Task: estimate the PBEsol result for RuCoAl<sub>2</sub> in #123.
Answer: bulk modulus B<sub>0</sub> 204 GPa

Task: estimate the PBEsol result for CuSiO<sub>3</sub> in #155 (remark: doubtful).
Answer: largest atomic spin magnetic moment 0.598 μ_B

Q: What does PBE+U give for CaLaCr<sub>3</sub>O<sub>7</sub> in #4?
A: The average volume per atom is 13.1 A^3/atom.

Q: What does rev-vdW-DF2 give for SnWO<sub>5</sub> in #51 (-0.8% biaxial strain in the (001) plane)?
A: The N(E) within ~0.4 eV of E<sub>F</sub> is 0.155 states/eV per atom and the half-trace of the in-plane stress tensor (compression negative) is -1.702 GPa.

Task: estimate the GFN1-xTB (tight binding) result for ZrSi<sub>5</sub>N<sub>8</sub> in #166.
Answer: bulk modulus B<sub>0</sub> 227 GPa

Q: What does PET-OMAD-S (machine-learned potential) give for InGa4Sb3As2 in R3m?
A: The heat of formation is -0.13 eV/atom.

Task: estimate the PBE result for CaMgNH in #109 (-0.75% biaxial strain in the (100) plane).
Answer: average volume per atom 13.4 A^3/atom

Task: estimate the LDA result for Mg<sub>2</sub>GeSiN<sub>4</sub> in #7.
Answer: average electron effective mass 0.32 m₀

Q: What does MACE-MPA-0 (machine-learned potential) give for TiPtP<sub>2</sub>Cl<sub>2</sub> in #10 (remark: without LO-TO splitting)?
A: The highest Γ-point phonon frequency is 331 cm-1.

Task: estimate the vdW-DF-cx result for quartz (SiO<sub>2</sub>) in #152.
Answer: average electron effective mass 0.50 m₀
Measurements on SiO2 (amorphous) find an electron mass of 0.5 m_e (film, tunnelling effective mass, thermally grown thin oxide, Fowler-Nordheim tunnelling).

Q: What does r2SCAN+D3(BJ)-ATM give for Cs<sub>4</sub>BiTaCl<sub>12</sub> in #166 (+1% biaxial strain in the (0001) plane, other dimensions held)?
A: The direction-averaged hole mass m<sub>h</sub> (harmonic mean) is 2.813 m₀, the strain energy is 0.525 meV/atom and the half-trace of the in-plane stress tensor (compression negative) is 0.252 GPa.

Q: What does PBE give for HfO<sub>2</sub> in #29 (at 8 GPa)?
A: The average volume per atom is 11.0 A^3/atom.
In experiments on HfO2 (P21/c) at ambient pressure, the volume is 11.53 Å³/atom (diffraction).

Q: What does PET-OMAD-S (machine-learned potential) give for TlNaCl<sub>2</sub> in #166?
A: The heat of formation is -1.38 eV/atom.

Q: What does PBEsol give for ZrVSe<sub>4</sub> in #7 (-0.8% biaxial strain in the (001) plane)?
A: The longest Zr bond length in the first coordination shell is 2.768 Å and the perpendicular strain ε<sub>⊥</sub> along the (001) normal is 0.780 %.

Task: estimate the PBEsol result for TaW2N3 in P-3m1.
Answer: average volume per atom 10.2 A^3/atom

Task: estimate the PET-OMat-S (machine-learned potential) result for In<sub>4</sub>GaSc<sub>3</sub>N<sub>8</sub> in #156.
Answer: average volume per atom 15.0 A^3/atom